Formula & Space group & System & Theory & Calculated band gap [eV] & expt. \\
\hline
In$_4$GaP$_3$Sb$_2$ & Imm2, No. 44 & - & GGA-PBEsol & 0.0 & - \\
TaRe & Pm$\bar{3}$m, No. 221 & - & AM05 & 0.0 & - \\
K$_3$InCl$_6$ & R$\bar{3}$, No. 148 & - & HSE & 5.3 & - \\
Li$_2$InBiTe$_4$ & P2/m, No. 10 & - & HISS+SOC & 0.4 & - \\
ScNiSi & P$\bar{6}$2m, No. 189 & - & r2SCAN+rVV10 & 0.0 & - \\
Hf2Cl4I3Br & P1 & - & HSEsol & 3.4 & - \\
TaNbCr$_4$ & I$\bar{4}$m2, No. 119 & - & GGA-PBEsol & 0.0 & - \\
Hf$_2$TiTe$_6$ & P$\bar{3}$m1, No. 164 & (0001) plane strained biaxially by +2% & r2SCAN+D3(BJ)-ATM & 0.0 & - \\
TiO$_2$-B & - & - & mTASK & 3.9 & band gap = 3.0 eV (TiO2 (B), n-type) \\
AlGaN$_2$ & Pmc2$_1$, No. 26 & - & DD-RSH-CAM & 5.1 & - \\
Ti3InC & Cmmm & on the lattice of Ti3InN & HSEsol+SOC & 0.0 & - \\
Sc$_2$CoPd & P4/mmm, No. 123 & - & HSE & 0.0 & - \\
AgMg$_2$BO$_4$ & I$\bar{4}$2m, No. 121 & - & TASK & 2.6 & - \\
Zr2PdBi3 & P-4m2 & - & HSE & 0.0 & - \\
SrTiCl6 & R-3m & - & HSE & 3.4 & - \\
wurtzite BeTe & - & +1.5% (11$\bar{2}$0) biaxial strain, out-of-plane dimension fixed & DD-RSH-CAM & 3.1 & unstrained BeTe (F-43m): band gap = 2.8 eV \\
YPd$_2$Al & P6$_3$/mmc, No. 194 & +2.25% shear deformation between [11$\bar{2}$0] and [1$\bar{1}$00] & GGA-PBEsol & 0.0 & - \\
VSe$_2$ & R3m, No. 160 & - & PBEsol+SOC & 0.0 & - \\
Zr$_3$PtSe$_8$ & P$\bar{3}$m1, No. 164 & external pressure of 1.5 GPa & OFR2 & 0.0 & - \\
Ag2CdGeS4 & I-42m & +2% uniaxial strain along [100] & HSE & 1.6 & unstrained Ag2CdGeS4 (Pna21): band gap = 2.32 eV (UV/vis/NIR diffuse reflectance) \\
dolomite CaMgC$_2$O$_6$ & - & under uniaxial strain of +1.5% in the [0001] direction, other dimensions fixed & DD-RSH-CAM & 10.2 & - \\
Sb$_2$AsS$_2$ & C2/m, No. 12 & external pressure of 2 GPa & r2SCAN+D3(BJ) & 0.2 & - \\
Ti3S3Se2Te & R3 & +3.6% uniaxial strain along [0001] & r²SCAN & 0.0 & - \\
HgZn$_3$Te$_4$ & R3m, No. 160 & - & r²SCAN & 0.8 & - \\